Measurements on SrHfO3 (Pnma) find a density of 7.6 g/cm³ (orthorhombic perovskite). Measurements on SrHfO3 (Pnma) find a band gap of 6.1 eV (film, spectroscopic ellipsometry). HSE06 predicts that strontium hafnium oxide (SrHfO3) (Pnma) has a theoretical lowest direct bandgap of 5.87 eV, a theoretical SOC-corrected band gap of 5.76 eV, a mass density of 7.64 g cm⁻³ and a decomposition energy ΔEd (compound minus competing phases) of -46 meV per atom.
r2SCAN gives cesium lanthanum ruthenium telluride (CsLa2RuTe2) (P-3m1) a volume of 37.3 Å³ per atom.
r2SCAN gives bismuth titanium oxide (Bi4Ti9O18) (P-1) a volume of 16.3 Å³ per atom.
RPA, on RPBE's structures predicts that intermetallic Ca2NiAu (001) (Amm2) (sites: 2) has a RPA adsorption energy of CO of -1.34 eV.
r2SCAN+rVV10 gives cesium barium silicide (CsBa4Si5) (Cmcm) a γ (most stable face and termination) of 0.09 J m-2.
r2SCAN gives intermetallic CaYPt (010) (Pnma) a surface formation energy of 0.84 J m-2.
r2SCAN predicts that half-Heusler MnPdTe (100) has a surface formation energy of 0.57 J m-2.
r2SCAN+rVV10 gives KBa6CaBi3Te3 (R3) a shear modulus of 14 GPa and a tensile modulus of 34 GPa.
r2SCAN+rVV10 gives Bi3SbSe6 (Pmc21) a compression modulus of 29 GPa.
r2SCAN+rVV10 gives niobium gallium antimonide (NbGaSb) (P4/nmm) a heat of formation of -0.33 eV per atom.
HSE06 gives Hf3SiN (Cmcm) a theoretical bandgap energy of 0.00 eV.
r2SCAN predicts that CuAgAu2 (P4/mmm) has a compression modulus of 140 GPa.